Computed values

formula; space group; case; theory; remark; result; experiment
MoRuIrO6; #156; under biaxial strain of +0.5% in the (0001) plane; DFT (r2SCAN); -; "a-axis length 3.498 angstrom; c lattice constant 8.275 angstrom; mass per unit volume 9.189 g cm⁻³; average nearest-neighbour interatomic distance 2.074 angstrom; minimum distance from O to its nearest neighbors 2.034 angstrom; longest O bond length in the first coordination shell 2.473 angstrom"; -
TiNb4; #166; -; r²SCAN+SOC; -; volume per atom 17.8 Å³ per atom; -
Ba3AlO; Pm-3m; on the lattice of Ca3AlO; hybrid DFT (HSE06); -; calculated bandgap 0.00 eV; -
SrPtSb-type BaPtAs; -; -; DFT (r2SCAN); -; "a-axis length 4.332 angstrom; c lattice constant 4.813 angstrom; mass per unit volume 8.648 g cm⁻³; average nearest-neighbour interatomic distance 2.824 angstrom; average distance d_avg from Pt to the 3 nearest atoms 2.501 angstrom"; a = 4.308, c = 4.761 Å (single crystal, 100 K, single-crystal X-ray diffraction)
Sc3As2; #166; -; hybrid DFT (HSE06); -; lowest zone-centre optic mode frequency (negative when imaginary) 99.68 cm⁻¹; -
Hf3Fe2Ni; #123; +3% axial strain in the [100] direction; BLYP; -; "near-Fermi-level density of states (DOS, window half-width ≈ 0.2 eV) 0.951 states/eV per atom; σ (uniaxial, tension positive) 5.044 GPa"; -
ZnSnPAs; #160; -; MACE-MPA-0 (machine-learned potential); -; "Voigt–Reuss–Hill shear modulus 22.32 GPa; VRH-averaged elastic modulus E 58.25 GPa; stiffness matrix element C11 106.8 GPa; stiffness matrix element C12 47.90 GPa; stiffness matrix element C13 23.21 GPa; stiffness matrix element C33 66.64 GPa"; -
BaPdInAl; #160; -; hybrid DFT (HSE06); -; "stiffness matrix element C13 25.52 GPa; stiffness matrix element C33 68.81 GPa; stiffness matrix element C44 13.56 GPa; Poisson's ratio (Voigt–Reuss–Hill average) 0.311; longitudinal wave velocity of the polycrystalline aggregate 3.587 km/s; v_t (polycrystal) 1.877 km/s"; -
BaGeAs2O8; #12; -; DFT (PBEsol); -; static ε_r 12.2; -
Ba4ZnCd; #65; -; rev-vdW-DF2; -; lowest zone-centre optic mode frequency (negative when imaginary) -88.38 cm⁻¹; -
CuGa3As2Te2; #115; -; DFT-LDA; doubtful: the gap is so narrow that the bands may be crossed or inverted; calculated E_g (direct) 0.046 eV; -
Hg4SSe2Te; #38; -; DFT (PBEsol); -; "Voigt–Reuss–Hill shear modulus 14.04 GPa; VRH-averaged elastic modulus E 38.49 GPa; Poisson's ratio (Voigt–Reuss–Hill average) 0.371; longitudinal wave velocity of the polycrystalline aggregate 2.943 km/s; v_t (polycrystal) 1.334 km/s; Debye temperature from elastic constants 145.0 K"; -